Formula; Space group; System; Functional; Atomic volume [Å3/atom]; experiment
ordered Hf0.5Zr0.25Ti0.25O2; Cm, No. 8; at 4 GPa; DFT (r2SCAN); 13; -
Ba2SrZr3O9; P-3m1, No. 164; -; DFT-PBE; 15; -
ordered Si0.5Ge0.5; R-3m, No. 166; -; PET-OMAD-S (machine-learned potential); 21; -
ordered Zr0.5Ti0.5Si; Cmmm, No. 65; -; PET-OMAD-S (machine-learned potential); 16; -
CoFeNi2; P4mm, No. 99; -2% uniaxial strain along [001]; MACE-MPA-0 (machine-learned potential); 11; -
LaPb3; Pm-3m, No. 221; -; DFT (r2SCAN); 30; volume 30.16 Å³/atom (diffraction)
Co3Sn2S2; R-3m; -; DFT-PBE; 16; volume 15.54 Å³/atom (diffraction)
ordered Sn0.5Ge0.5O; P4mm, No. 99; -; r2SCAN+rVV10; 15; -
ordered Mg0.25Cd0.75Te; P3m1, No. 156; -; DFT-PBE; 36; -
K2VNbS6; P4/m; at 6 GPa; DFT-PBE; 20; -
KBiO2; P4mm; -; DFT (LDA); 16; KBiO2 (C2/c): volume 18.92 Å³/atom (diffraction)
TiSi (titanium monosilicide); Cmmm, No. 65; -; PET-OMAD-S (machine-learned potential); 14; -
Nb2CAs MAX phase; -; +1.2% biaxial strain in the (0001) plane; DFT-PBEsol; 14; -
Al2PAs; R3m; +0.75% uniaxial strain along [11-20]; DFT-PBE; 22; -
RbGaO2; Fd-3m, No. 227; -; PET-OMat-S (machine-learned potential); 19; -
Ni3CuIn2; P-6m2; at 3 GPa; PET-OMat-S (machine-learned potential); 14; -
Ti3NbC4; R-3m, No. 166; -; MACE-MPA-0 (machine-learned potential); 10; -
FeNiTi2O6; R3, No. 146; -; DFT-PBE; 10; -
KLaTi2O6; I-42m, No. 121; -0.8% biaxial strain in the (001) plane; PET-OMat-S (machine-learned potential); 12; -
rosiaite-type strontium metaantimonate; -; -; DFT-PBE; 16; volume 14.35 Å³/atom (294 K, diffraction)
Si2C3; R3m, No. 160; at 3 GPa; DFT (r2SCAN); 9; -
Ta5MoN6; P-6m2, No. 187; +1.2% biaxial strain in the (0001) plane; DFT (r2SCAN); 11; -
InGaS3; C2/m, No. 12; +1% biaxial strain in the (001) plane; DFT (r2SCAN); 22; -
ordered Si0.5Sn0.5; Pm-3m, No. 221; -; PET-OMat-S (machine-learned potential); 22; -